DFT results

| compound | space group | system | method | remark | result | experiment |
|---|---|---|---|---|---|---|
| monoclinic IrPd3Ge2Si2 | Pm, monoclinic | As(Ge) (site 2 of 2), doped with 25% arsenic | revTPSS | - | electronic DOS in a window of about ±0.4 eV centered on the Fermi energy 0.286 states/eV per atom | - |
| Mg6W3O14N | Cm | middle pair | PET-OMat-S (machine-learned potential) | - | binding energy E_b of the defect pair (negative for attraction) -0.388 eV | - |
| Ir2In3 | - | film, in (0001) orientation,, roughly 11 Å in thickness, outermost In sites occupied by Cd | DFT-r2SCAN | - | work function 3.88 eV | - |
| rhombohedral Sb2S2Se | R3m, rhombohedral | Cl(Se), substituted fraction x = 1/7 | HSE06+D3(BJ) | doubtful: it includes the strain energy of another functional's geometry | energy of substitution 0.11 eV | - |
| orthorhombic K2PtSb2(100) | Cmcm, orthorhombic | film thickness 13.8 Å | SCAN+rVV10 | doubtful: it includes the strain energy of another functional's geometry | γ_surf 0.24 J/m^2 | - |
| monoclinic CaMn2Bi2(010) | P21/m, monoclinic | film thickness 8.1 Å | DFT-PBEsol | not the ground state | electronic DOS in a window of about ±0.2 eV centered on the Fermi energy 0.781 states/eV per atom; spin polarization P close to the Fermi level -17.91 %; largest local magnetic moment (spin contribution) 3.753 μB | - |
| hexagonal Ti5Ta | P-62m, hexagonal | - | EAM (force field) | - | softest optical mode frequency at q = 0 (negative if unstable) 92.12 cm⁻¹ | - |
| monoclinic LuScGe2 | Pm, monoclinic | - | DFT-r2SCAN | - | electronic DOS in a window of about ±0.4 eV centered on the Fermi energy 0.442 states/eV per atom; G_H 61.97 GPa; E_VRH 152.4 GPa; ΔE_mix vs. Cmcm ScGe and Cmcm LuGe 8.250 meV per atom; Hill-averaged Poisson ratio 0.230; longitudinal sound velocity v_l (polycrystalline) 4.832 km s⁻¹ | - |
| tetragonal Zn2GeO4 | I41/amd, tetragonal | In(Ge), substituted fraction x = 1/4 | DFT-r2SCAN | - | energy of substitution 2.23 eV | - |
| hexagonal Ba2PdCuP2(11-20) | P-6m2, hexagonal | film thickness 4.2 Å | GAM | doubtful: it includes the strain energy of another functional's geometry | γ_surf 0.49 J/m^2 | - |
| cubic ZnCr2Te4 | Fd-3m, cubic | - | HISS | - | largest local magnetic moment (spin contribution) 3.442 μB | - |
| hexagonal HfZrN2 | P-6m2, hexagonal | - | DFT-HSE06 | - | C33 592.9 GPa; C44 126.1 GPa; Hill-averaged Poisson ratio 0.242 | - |
| Zn4Te3Se | R-3m | - | r2SCAN+D3(BJ) | - | heat of formation -0.48 eV per atom | - |
| monoclinic GdBiO4 | C2/c, monoclinic | Sb(Bi), substituted fraction x = 1/4 | DFT-HSE06 | - | energy of substitution -2.34 eV | - |
| orthorhombic ZrSnSe4 | Cmc21, orthorhombic | free-standing 2D crystal, 2L | r2SCAN+D3(BJ) | - | mean nearest-neighbour distance 2.557 Å; vertical distance between the top and bottom atoms 14.83 Å; average interlayer spacing 7.724 Å | - |
| corundum-type In2O3 | R-3c | - | GW (G0W0 from r2SCAN) | - | calculated lowest direct band-gap energy E_dir 2.545 eV | In2O3 (cubic bixbyite, Ia-3): band gap = 2.7 eV (single crystal, photoemission) |